When PbO (Pbcm) is measured, the volume is 19.30 Å³/atom (diffraction).
Q: What does r2SCAN+rVV10 give for β-PbO [Pbcm]?
A: The volume per atom is 19.2 Å³ per atom.

Q: What does PBE give for NbHfCN [R3m]?
A: The volume per atom is 11.6 Å³ per atom.

Q: What does r2SCAN give for ScInN2 [P4/mmm]?
A: The volume per atom is 12.1 Å³ per atom.

Task: estimate the PBEsol result for Li6AsPO8 [Pm].
Answer: volume per atom 10.1 Å³ per atom

In experiments on GeSe (Pnma), the volume is 22.91 Å³/atom (diffraction).
Task: estimate the LDA result for alpha-GeSe.
Answer: volume per atom 21.8 Å³ per atom

Task: estimate the PBE+D3(BJ) result for MoPI [P63mc].
Answer: volume per atom 19.9 Å³ per atom

Experiment gives Fe3Ga (Pm-3m) a volume of 12.45 Å³/atom (diffraction).
Task: estimate the MACE-MPA-0 (machine-learned potential) result for L12 Fe3Ga [Pm-3m].
Answer: volume per atom 12.3 Å³ per atom

Q: What does PW91 give for In2CdSe4 [Aem2]?
A: The volume per atom is 29.8 Å³ per atom.

As measured, NaCO2 (P21/c) has a volume of 11.71 Å³/atom (140 K, diffraction).
Task: estimate the PBEsol result for NaCO2 [P21/c].
Answer: volume per atom 11.9 Å³ per atom

Q: What does PET-OMAD-S (machine-learned potential) give for Hf3As2S3 [P-62m]?
A: The volume per atom is 19.8 Å³ per atom.

Q: What does PBE give for Sn2CuPt [Pnnm]?
A: The volume per atom is 20.0 Å³ per atom.

Task: estimate the PBEsol result for NbTaO5 [P2/m].
Answer: volume per atom 17.3 Å³ per atom

Task: estimate the SevenNet-0 (machine-learned potential) result for Pb2HfTiO6 [Pmm2].
Answer: volume per atom 14.0 Å³ per atom

Q: What does PET-OMAD-S (machine-learned potential) give for MoWN2 [P-6m2]?
A: The volume per atom is 10.0 Å³ per atom.

Q: What does PET-OMat-S (machine-learned potential) give for NiPdGeSi [Pmn21]?
A: The volume per atom is 14.4 Å³ per atom.

Q: What does PBE give for half-Heusler ZnLiAs [F-43m]?
A: The volume per atom is 17.7 Å³ per atom.

Q: What does PBE+D3(BJ) give for TlGaSeTe [R3m]?
A: The volume per atom is 30.0 Å³ per atom.

Q: What does SevenNet-l3i5 (machine-learned potential) give for Bi2Fe2CuAu [P-4m2]?
A: The volume per atom is 17.7 Å³ per atom.

Q: What does PET-MAD-S 1.6 (machine-learned potential) give for Al3Zn2 [Immm]?
A: The volume per atom is 15.6 Å³ per atom.

When InP (F-43m) is measured, the volume is 25.03 Å³/atom (diffraction).
Q: What does r2SCAN give for zinc-blende InP [F-43m]?
A: The volume per atom is 25.7 Å³ per atom.

When SnSe (Fm-3m) is measured, the volume is 27.27 Å³/atom (diffraction).
Q: What does PBEsol give for rock-salt SnSe [Fm-3m]?
A: The volume per atom is 26.3 Å³ per atom.

Q: What does LDA give for W4NbTa3 [Pmmm]?
A: The volume per atom is 16.2 Å³ per atom.

Task: estimate the PET-OMAD-S+D3(BJ) (machine-learned potential) result for InBiSe3 [R3m].
Answer: volume per atom 24.9 Å³ per atom

Experiment gives Ag2S (P21/c) a volume of 18.95 Å³/atom (diffraction).
Task: estimate the LDA result for Ag2S [Pn-3m].
Answer: volume per atom 24.7 Å³ per atom